Simulation summary

| formula | symmetry | case | method | remark | result | measured |
|---|---|---|---|---|---|---|
| Bi2Ag3K2Fr | #166 | - | HSE06 | - | mass density 6.074 g/cm^3; mean nearest-neighbour distance 3.201 Å; a-axis lattice constant 6.432 Å; unit cell dimension c 23.87 Å; average distance between Ag and its 2 nearest neighbours 2.803 Å | - |
| Mg3YZn3 | P63/m | (0001) surface, 4.5 Å film | PBEsol | - | specific surface energy 0.9 J/m² | - |
| Pb4Al4PdNi3 | #215 | - | PBEsol | - | V/N 19 Å³ per atom | - |
| Be2SeTe | P-4m2 | neutral Se vacancy, 32-atom cell | DD-RSH-CAM | - | calculated width of the largest electronic gap close to E_F 2.320 eV; calculated gap between the highest occupied and lowest unoccupied levels 2.320 eV | - |
| Pd8Au2Te | C2/m | (110) surface, 3.9 Å film | optB88-vdW | - | work function 5.2 eV | - |
| Sr2Sb2O2S3 | #12 | O_i×, 27 atoms per supercell | r²SCAN | - | calculated width of the largest electronic gap close to E_F 1.630 eV; calculated gap between the highest occupied and lowest unoccupied levels 1.630 eV | undoped Sr2Sb2O2S3 (P21/c): band gap 2.44 eV (powder, diffuse reflectance) |
| In5NiPd4 | #123 | - | r²SCAN | - | DOS within ~0.2 eV of E_F 0.333 states/eV per atom | - |
| Pt3V12As | #47 | - | r²SCAN+SOC | doubtful: the average over energy may be far from the value at the Fermi level itself, and can even change the other way | DOS within ~0.4 eV of E_F 1.030 states/eV per atom | - |
| Bi2BaO4 | #166 | - | HSE06+D3 | - | calculated minimum direct band gap 3.760 eV | - |
| CoCu3Al | I4mm | (110) surface, 7.5 Å film | HISS | doubtful: it includes the strain energy of another functional's geometry | specific surface energy 1.2 J/m² | - |
| RhCr5 | #123 | - | r²SCAN | doubtful | DOS within ~0.4 eV of E_F 0.641 states/eV per atom; spin polarisation in the vicinity of the Fermi level 73.55 %; maximum site-projected spin moment 2.723 μB | - |
| (100) ZnLiPO4 surface | #82 | 4.7-Å-thick slab | r²SCAN | - | E_vac − E_CBM 3.4 eV | - |
| Ir8YSr3 | #8 | - | MS-PBEl | - | DOS within ~0.4 eV of E_F 0.889 states/eV per atom | - |
| (10-10) Zn2Ni3Hf surface | #164 | 7.2-Å-thick slab | HSE06 | doubtful: it includes the strain energy of another functional's geometry | specific surface energy 1.9 J/m² | - |
| (010) ordered Cd0.8Hg0.2S0.8Te0.2 surface | #44 | 8.5-Å-thick slab | HSE06 | - | calculated energy gap 1.6 eV | - |
| AlGaSrS4 | #125 | Hg_Al, 1/4 substitution | r²SCAN | - | substitution energy E_sub 4.8 eV | - |